Computed values

| Formula | Symmetry | Case | Functional | Remark | Result | experimental value |
|---|---|---|---|---|---|---|
| GeZn<sub>2</sub>PSb | #99 | external pressure of 1.5 GPa | GGA-PBE | - | change in volume -2.973 % | - |
| AlGaFeO<sub>4</sub> | #74 | - | PBE+U | - | net magnetic moment 0.0 μB/atom | - |
| Hf5C5O2 | C2/m | on the lattice of Hf5N5O2 | WC | - | density of states within about 0.4 eV of the Fermi level 0.221 states/eV per atom | - |
| Al<sub>11</sub>NiTa<sub>4</sub> | #21 | biaxial ε<sub>∥</sub> = +2%, (001) plane | DFT-LDA | - | lattice constant a 5.428 Å; lattice constant b 8.653 Å; lattice constant c 10.60 Å; density 7.202 g/cm³; mean distance to the nearest neighbour 2.617 Å; shortest distance from Al to its first shell of neighbours 2.519 Å | - |
| Ni | #225 | spin polarization neglected | GGA-PBEsol | - | volume 10 Å³/atom | Ni (Fm-3m): volume = 10.94 Å³/atom (293 K, diffraction) |
| PdBi | #14 | - | GGA-PBE | - | volume 22 Å³/atom | PdBi (P63/mmc): volume = 22.04 Å³/atom (diffraction) |
| In6GaAlN8 | Pm | at 6 GPa | GGA-PBE | - | volume 14 Å³/atom | - |
| CdBaOS | #160 | - | SevenNet-l3i5+D3(BJ) (machine-learned potential) | without LO-TO splitting | highest zone-center phonon frequency 312 cm-1 | - |
| Cs2NaAuCl6 | I4/mmm | - | GGA-PBE | - | mean electron effective mass 1.83 m_e | - |
| Heusler AlRu<sub>2</sub>Ta | #225 | lattice fixed to that of MoRu<sub>2</sub>Al | MACE-MPA-0 (machine-learned potential) | - | shear modulus (Hill average) 165.8 GPa; Young's modulus (Hill average) 429.8 GPa; elastic constant C11 568.9 GPa; elastic constant C12 242.5 GPa; elastic constant C44 167.6 GPa; Poisson's ratio (Hill average) 0.296 | - |
| Sr2HfFeO6 | Fm-3m | +0.8% biaxial strain in the (001) plane | r2SCAN meta-GGA | - | mean in-plane stress, positive in tension 0.563 GPa | - |
| hexagonal-diamond Ge | - | biaxial ε<sub>∥</sub> = +2.4%, (10-10) plane | GFN1-xTB (tight binding) | - | volume 25 Å³/atom | unstrained Ge (Fd-3m): volume = 22.63 Å³/atom (diffraction) |
| WCu<sub>2</sub>S<sub>4</sub> | - | sheet, +2% equibiaxial in-plane strain | r2SCAN meta-GGA | - | electron affinity 4.2 eV | - |
| CuWK<sub>2</sub>F<sub>6</sub> | #225 | - | GGA-PBE | doubtful | volume 16 Å³/atom | - |
| In<sub>2</sub>Ni<sub>3</sub>S<sub>2</sub> | #166 | +3% uniaxial strain parallel to [0001] | GGA-PBE | - | density of states within about 0.2 eV of the Fermi level 0.518 states/eV per atom; energy relative to the unstrained cell 4.366 meV/atom; uniaxial stress, positive in tension 2.766 GPa | - |
| VZrHfN<sub>3</sub> | #44 | biaxial ε<sub>∥</sub> = +2%, (001) plane | TPSS | - | density of states within about 0.2 eV of the Fermi level 0.388 states/eV per atom; spin polarisation near the Fermi level 18.43 %; largest spin moment on one atom 1.540 μB | - |